DFT results

In experiments on ZnTe (P63mc), the band gap is 2.3 eV (nanostructure, micro-photoluminescence of single nanowires at room temperature). According to vdW-DF3-opt1, wurtzite ZnTe [P63mc] (+3.6% shear strain between [1-100] and [11-20]) has a calculated E_gap of 1.10 eV. According to hybrid DFT (HSE06), Fe9AlZn2 [P-3m1] has a ΔE_f of -0.04 eV per atom. According to DFT (PBEsol), Nb2Ni3RhAl6 [I4mm] has a polycrystalline longitudinal elastic wave velocity v_l of 6.447 km/s, a transverse sound velocity v_t of the polycrystalline aggregate of 3.355 km/s and a Debye characteristic temperature from elastic data of 469.2 K. According to DFT (r2SCAN), barium gallate (BaGa2O4) [C2] has an average ε_∞ of 3.226 and a long-wavelength index of refraction (isotropic average) of 1.796. At the DFT (r2SCAN) level, chalcopyrite beryllium silicon nitride (remark: without LO-TO splitting) shows a highest optical phonon frequency at Γ of 903 cm⁻¹. At the hybrid DFT (HSE06) level, Ti4AgAl3 [Pmmm] shows an atomic volume of 16.2 Å3/atom. At the DFT (PBEsol) level, KSrBiBr6 [P312] shows a C33 of 9.84 GPa, a C44 of 4.43 GPa, a polycrystalline Poisson's ratio ν (Hill average) of 0.339, a polycrystalline longitudinal elastic wave velocity v_l of 2.038 km/s, a transverse sound velocity v_t of the polycrystalline aggregate of 1.005 km/s and a Debye characteristic temperature from elastic data of 99.41 K. According to DFT (PBEsol), PtCu2Al [P4/mmm] has a Debye characteristic temperature from elastic data of 346.7 K. According to MS1, In5PAs4 [I-4m2] has a ΔE_f of -0.25 eV per atom. At the HSE06+D3 level, LiYCl4 [C2/m] shows a shortest bond length from Li to its first coordination sphere of 2.598 Å and a longest Li–X distance (X = first-shell neighbor) of 2.681 Å. According to DFT (r2SCAN), La2Rh3Au [R-3m] has an atomic volume of 19.4 Å3/atom. At the hybrid DFT (HSE06) level, V3Al [Pm-3n] shows a magnetization M of 0.53 Bohr magnetons per atom. At the DFT (r2SCAN) level, GeN3Cl [P21/m] (lattice fixed to that of PbN3Cl) (remark: without LO-TO splitting) shows a highest optical phonon frequency at Γ of 2137 cm⁻¹. According to DFT (PBEsol), La2PtCuP2 [P-6m2] has a mean density of states in a window of roughly ±0.2 eV centred on E_F of 0.828 states/eV per atom, a G_VRH of 49.87 GPa, a Hill Young's modulus E_H of 130.5 GPa, a C11 of 199.1 GPa, a C12 of 99.95 GPa and a C13 of 74.77 GPa. According to DFT (PBEsol), PbMgC2O6 [R-3] has a G_VRH of 36.56 GPa, a Hill Young's modulus E_H of 96.33 GPa, a C11 of 189.0 GPa, a C12 of 71.81 GPa and a C13 of 61.19 GPa. According to DFT (r2SCAN), WRu3 [Pm-3m] has a lattice parameter along the a axis of 3.833 Å, a calculated density of 14.36 g/cc and an average nearest-neighbor distance of 2.710 Å. According to MACE-MPA-0 (machine-learned potential), Ba2PdCu [Amm2] has a ΔE_f of -0.30 eV per atom. According to DFT (r2SCAN), Cs3RbAu2P2 [Pm] (+3% biaxial strain in the (001) plane, other dimensions held) (remark: without LO-TO splitting) has a highest optical phonon frequency at Γ of 281 cm⁻¹. According to HISS+SOC, ScLa2 [C2/c] has a calculated E_gap of 0.00 eV. At the r2SCAN+SOC level, KAlSeTe [I212121] (+2.4% uniaxial strain parallel to [010]) shows an atomic volume of 32.9 Å3/atom. According to DFT-LDA, ScZrP2 [C2/m] has a mean density of states in a window of roughly ±0.4 eV centred on E_F of 0.379 states/eV per atom. According to DFT (r2SCAN), PtPdSn4 [P4/mmm] has a mean density of states in a window of roughly ±0.2 eV centred on E_F of 0.326 states/eV per atom. At the LC-ωPBE level, K4H2O2BrCl [Pm] shows a calculated E_gap of 10.72 eV. According to PET-OMAD-S (machine-learned potential), GaAl2Sb3 [C2221] has a bulk elastic modulus of 48 GPa.